First-principles data

Within WC+SOC, RuSe2 (P42/mnm) is found to have a D(E) averaged from about 0.2 eV below to about 0.2 eV above EF of 0.465 states/eV per atom.
Within PBE, Pt2CoNiSi4 (Pm) (under 12 GPa) is found to have a D(E) averaged from about 0.2 eV below to about 0.2 eV above EF of 0.258 states/eV per atom.
Within LDA, Ga2NAs (P3m1) is found to have an average volume per atom of 16.3 Å³/atom.
LaTaN2O (Fmmm) (+2% uniaxial deformation along [010]) was studied in PBE (remark: doubtful), where its CBM effective mass equals 0.29 m_0.
Within PBE, a sheet of As4P3I3 (+2% biaxial strain in its plane) (remark: doubtful) is found to have a conduction band minimum below the vacuum level of 5.07 eV.
Within HSE06@PBE, SbI3Cl8 (P-1) (+0.5% uniaxial strain along [100]) is found to have a calculated minimum direct band gap of 1.883 eV.
Within optB88-vdW, SrSi2 (Pnma) is found to have a reciprocal of the direction-averaged inverse hole effective mass of 0.315 m_0. When SrSi2 (P4132) is measured, the hole mass is 0.171 m_e (single crystal, Shubnikov-de Haas).
Within HSE06@PBE, B6N5P (R3) (-3.6% biaxial strain in the (0001) plane) is found to have a calculated E_gap of 4.30 eV.
Within PBEsol, BiScO3 (Pnma) (-1.5% uniaxial deformation along [100]) is found to have a reciprocal of the direction-averaged inverse hole effective mass of 1.886 m_0, a strain-induced change in total energy of 1.807 meV atom⁻¹ and a σ_uniaxial (tensile > 0) of -2.791 GPa.
wurtzite InN (P63mc) (+1.2% biaxial strain in the (0001) plane) was studied in SCAN, where its average volume per atom equals 15.7 Å³/atom. In the lab, unstrained InN (P63mc) shows a volume of 15.39 Å³/atom (diffraction).
CuIrAl (Pmmm) was studied in PBE (remark: doubtful: it includes the strain energy of another functional's geometry), where its ΔHf equals -0.27 eV atom⁻¹.
Within GFN1-xTB (tight binding), GaP (R-3m) ((0001)-plane biaxial strain: -1.5%) is found to have an average volume per atom of 23.0 Å³/atom. Measurements on unstrained GaP (F-43m) find a volume of 20.24 Å³/atom (diffraction).
Within PET-OMat-S (machine-learned potential), ZrHfPb2 (Pmma) is found to have a G_VRH of 25.00 GPa, a Hill Young's modulus EH of 68.19 GPa, a largest normal-mode wavenumber at the simulation cell's Brillouin-zone center of 187.9 1/cm, a Poisson's ratio (Hill) of 0.364, a polycrystalline P-wave velocity of 3.145 km/s and a vt (polycrystal) of 1.456 km/s.
Within GLLB-SC, a two-dimensional structure of Sn3S4Se2 (both in-plane lattice constants changed by +1%) (remark: doubtful) is found to have a CBM effective mass of 0.37 m_0.
Co2Ni (Cm) (+3% uniaxial strain along [001]) was studied in PBEsol, where its average volume per atom equals 10.5 Å³/atom.
GaAlO3 (R3c) ((0001)-plane biaxial strain: -1%) was studied in HSE06@PBE, where its calculated E_gap equals 6.17 eV. As measured, GaAlO3 (alloy, R-3c) has a band gap of 6.45 eV (film, XPS energy-loss onset).
SnGeS2 (P4/mmm) was studied in PBEsol, where its lowest optical-branch frequency at the BZ center (negative for an imaginary mode) equals -153.9 1/cm.
NiSc (Pm-3m) was studied in r2SCAN, where its a-axis length equals 3.151 Å, its mass density equals 5.504 g/cm³, its average distance from each atom to its closest neighbor equals 2.728 Å, its shortest Sc nearest-neighbour distance equals 2.728 Å and its maximum distance from Sc to its first-shell neighbors equals 2.728 Å. When it is measured, a = 3.171 Å (CsCl type).
Within PBEsol, rock-salt SnSe (Fm-3m) is found to have a mass density of 6.259 g/cm³, an average distance from each atom to its closest neighbor of 2.971 Å, an a-axis length of 5.942 Å and an average distance from the Se site to its 6 nearest neighbors of 2.971 Å. Measurements on it find a = 5.99 Å (NaCl type, 298 K). Measurements on SnSe (orthorhombic, Pnma) find a density of 6.18 g/cm³.
Within r2SCAN, ThReB4 (Cmmm) is found to have an average volume per atom of 11.2 Å³/atom.
Within PBE, HfTi2NbSi4 (Pmmm) ((001)-plane biaxial strain: +2.4%) is found to have a calculated E_gap of 0.00 eV.
Mn3TeO6 (R-3) ((0001)-plane biaxial strain: +2%) was studied in PBE (remark: not the ground state), where its average volume per atom equals 12.7 Å³/atom. Experiment gives unstrained Mn3TeO6 (R-3) a volume of 12.11 Å³/atom (293 K, diffraction).
Mg2Br3I (P3m1) (under 1 GPa) was studied in GW (G₀W₀@LDA), where its calculated minimum direct band gap equals 4.741 eV.
A two-dimensional structure of SbNbSe4 was studied in PBE+rVV10L, where its E_vac − EF equals 5.25 eV.